Computed values

[r2SCAN, from the optical spectrum] Dy3Co2Ga9 [Immm]: free-carrier plasma frequency ωp = 2.06 eV
[r2SCAN, from the optical spectrum] Y3GaO [Pnma], wavelength: 555, thickness: 200: free-carrier plasma frequency ωp = 1.35 eV
[r2SCAN, from the optical spectrum] Nb2Mo2C3 [C2/m]: free-carrier plasma frequency ωp = 4.07 eV
[r2SCAN, from the optical spectrum] Nb6SiC3 [P21/m]: free-carrier plasma frequency ωp = 2.47 eV
[PBEsol, from the optical spectrum] Ti2NbSn [Cmcm], wavelength: 633, thickness: 10: free-carrier plasma frequency ωp = 2.93 eV
[r2SCAN, from the optical spectrum] VFeAs2 [P21/m], wavelength: 633, thickness: 10: free-carrier plasma frequency ωp = 1.90 eV
[r2SCAN, from the optical spectrum] δ′-NbN [P63/mmc]: free-carrier plasma frequency ωp = 3.10 eV; vs measured: NbN (Fm-3m): plasma energy 7.17 eV (film, 295 K, Drude-Lorentz fit to published optical spectra)
[r2SCAN, from the optical spectrum] Nb3NiSi3 [C2/m]: free-carrier plasma frequency ωp = 2.84 eV
[r2SCAN, from the optical spectrum] TiTa2Mo [Immm]: free-carrier plasma frequency ωp = 5.88 eV
[r2SCAN, from the optical spectrum] Co2Si [Pnma]: free-carrier plasma frequency ωp = 3.05 eV
[r2SCAN, from the optical spectrum] FeCo2 [P4/mmm]: free-carrier plasma frequency ωp = 7.19 eV
[r2SCAN, from the optical spectrum] TlSn3Te4 [Cmmm]: free-carrier plasma frequency ωp = 3.64 eV
[r2SCAN, from the optical spectrum] KBaGa [Cmcm]: free-carrier plasma frequency ωp = 1.98 eV
[r2SCAN, from the optical spectrum] Fe4Co5 [I4/mmm]: free-carrier plasma frequency ωp = 6.96 eV
[r2SCAN+rVV10, from the optical spectrum] InTe [Fm-3m]: free-carrier plasma frequency ωp = 6.73 eV
[r2SCAN, from the optical spectrum] Cu7Ga [Fm-3m]: free-carrier plasma frequency ωp = 7.77 eV
[r2SCAN, from the optical spectrum] La3SCl3 [Pm-3m]: free-carrier plasma frequency ωp = 4.85 eV
[r2SCAN, from the optical spectrum] La3Hg13 [Amm2]: free-carrier plasma frequency ωp = 3.28 eV
[PBEsol, from the optical spectrum] MgHf4N5 [I4/m], wavelength: 633, thickness: 10: free-carrier plasma frequency ωp = 6.22 eV
[r2SCAN, from the optical spectrum] Hf2ZnN [P63/mmc]: free-carrier plasma frequency ωp = 3.95 eV
[r2SCAN, from the optical spectrum] Ti3Mn2In [P4/mmm]: free-carrier plasma frequency ωp = 2.69 eV
[r2SCAN, from the optical spectrum] Fe5Co4Ge [R-3m]: free-carrier plasma frequency ωp = 5.10 eV
[r2SCAN+rVV10, from the optical spectrum] Ho2Mg [I4/mmm]: free-carrier plasma frequency ωp = 2.97 eV
[r2SCAN, from the optical spectrum] Sc5As4S [Immm]: free-carrier plasma frequency ωp = 3.51 eV
[r2SCAN, from the optical spectrum] MgAl2Si2 [P-3m1]: free-carrier plasma frequency ωp = 1.99 eV
[r2SCAN, from the optical spectrum] Ag3ZnIn [P-1]: free-carrier plasma frequency ωp = 6.79 eV
[r2SCAN+rVV10, from the optical spectrum] LiSb4Te7 [P-3m1]: free-carrier plasma frequency ωp = 1.69 eV
[r2SCAN, from the optical spectrum] Ti5ON4 [Immm], wavelength: 633, thickness: 10: free-carrier plasma frequency ωp = 7.23 eV
[r2SCAN, from the optical spectrum] Zr4Ga2S [C2/m]: free-carrier plasma frequency ωp = 3.43 eV
[r2SCAN, from the optical spectrum] NiSbSe [P213]: free-carrier plasma frequency ωp = 2.93 eV
[r2SCAN, from the optical spectrum] ScRhGe [Pnma]: free-carrier plasma frequency ωp = 2.64 eV
[r2SCAN, from the optical spectrum] Mn3Co4Ge6 [Cmm2]: free-carrier plasma frequency ωp = 2.72 eV